Eu2O2Se (P-3m1): theory against experiment

Lattice constant a
- expt.: 3.902 Å (single crystal, 100 K, single-crystal X-ray diffraction)
- calculated, GGA-PBEsol: 3.867 Å

Lattice constant c
- expt.: 6.876 Å (single crystal, 100 K, single-crystal X-ray diffraction)
- calculated, GGA-PBEsol: 6.935 Å